With r2SCAN, we obtain for the (11-20) surface of In5N2As3 [R3m] (7.9 Å film) an ionization potential (IP) of 5.11 eV. With r2SCAN+SOC, we obtain for InBP2(11-20) surface [No. 156] (3.7 Å thick) (remark: doubtful: it includes the strain energy of another functional's geometry) a γ_surf of 0.14 J m⁻². Calculations on Ta2NbC3(010) surface [No. 71] (9.0 Å thick) with PET-MAD-S 1.6 (machine-learned potential) yield a γ_surf of 1.48 J m⁻². Calculations on wurtzite GaN(10-10) surface [No. 186] (8.3 Å thick) with PBE yield a conduction band minimum below the vacuum level of 3.96 eV. Experimentally, the (10-10) surface of GaN (P63mc) has an electron affinity of 4.06 eV ((10-10) face, scanning tunnelling spectroscopy in vacuum). With PBEsol, we obtain for BaAg2S2 [No. 164] (remark: doubtful: it includes the strain energy of another functional's geometry) an E_form of -0.87 eV/atom. With r2SCAN, we obtain for ordered Sc0.5Al0.5N(110) surface [No. 123] (8.6 Å thick) a conduction band minimum below the vacuum level of 1.91 eV. With MS2, we obtain for the Va_As⁰ defect (site 2 of 2) in Al4PSbAs2 [No. 82] (32-atom cell, chemical potentials of the pure elements) (remark: doubtful: it includes the strain energy of another functional's geometry) a formation energy E_f of 4.10 eV. With vdW-DF-C09, we obtain for ordered TlCl0.5Br0.5(11-20) surface [No. 166] (6.8 Å thick) an ionization potential (IP) of 5.15 eV. Calculations on InGa4As3Sb2(010) surface [No. 8] (6.3 Å thick) with PBEsol yield an ionization potential (IP) of 4.84 eV. Calculations on the O_H defect (2-fold site) in K2MgH4 [No. 139] (12.5% O-doped, under +3.6% (001) epitaxial strain) with PBE yield a calculated largest spacing between adjacent energy levels near the Fermi level of 3.364 eV and a calculated energy of the lowest unoccupied state relative to the highest occupied state of 0.000 eV. Calculations on Si3Ge3N8 [C2] with PBE yield a ΔH_mix relative to Ge3N4 (I-43d) and Si3N4 (I-43d) of 2.057 meV atom⁻¹. Calculations on a two-dimensional (2D) nanosheet of Hf2S2SeTe with PBE yield a conduction band minimum below the vacuum level of 4.82 eV. With LDA, we obtain for a sheet of 1T-TiSe2 [P-3m1] (4 layers) a work function φ of 5.63 eV. Calculations on a (110) surface slab of NiFe (film thickness ~9 Å, {100}-oriented with respect to the parent cubic axes) with LDA yield a work function φ of 4.50 eV. Calculations on RbC8 [P6/mmm] with PET-MAD-S 1.6 (machine-learned potential) yield an E_form of -0.14 eV/atom. As measured, RbC8 (Fddd) has a formation enthalpy of -0.055 eV/atom. With PBE, we obtain for the Va_Ga⁰ defect (site 3 of 3) in Ga5AlSb6 [No. 3] (24-atom cell, chemical potentials of the pure elements) (remark: doubtful: it includes the strain energy of another functional's geometry) a formation energy E_f of 1.74 eV. Calculations on LiNbO3-type LiTaO3(11-20) surface (10.3 Å thick) with PBE yield a conduction band minimum below the vacuum level of 3.33 eV. With LDA, we obtain for Na3BiO4(100) surface [No. 121] (10.5 Å thick) a calculated band gap of 0.84 eV. As measured, bulk Na3BiO4 (monoclinic, P2/c) has a band gap of 2.61 eV (powder). Calculations on Sc5InN6(100) surface [No. 12] (9.6 Å thick) with TPSS (remark: doubtful: it includes the strain energy of another functional's geometry) yield a γ_surf of 2.75 J m⁻². With PBE, we obtain for ordered PtGe0.5Si0.5(100) surface [No. 31] (5.5 Å thick) a γ_surf of 1.21 J m⁻². Calculations on PbSnSeTe(11-20) surface [No. 160] (8.8 Å thick) with HSE06@PBE yield a calculated lowest direct bandgap of 1.201 eV. With PBE, we obtain for Ga4Al3InSb8 [No. 160] (remark: doubtful: it includes the strain energy of another functional's geometry) an E_form of -0.13 eV/atom. With MS2, we obtain for hcp Al [No. 194] a density of electronic states g(E) within roughly 0.4 eV on either side of the Fermi level of 0.413 states/eV per atom. With PBE, we obtain for Sn2GeSi3N8 [No. 6] an a of 8.100 angstrom, a unit-cell parameter b of 3.110 angstrom, a lattice parameter c of 8.174 angstrom, a D_calc of 4.655 g/cm³, an average nearest-neighbor distance of 1.800 angstrom and a lattice angle β of the conventional cell of 118.7 degrees.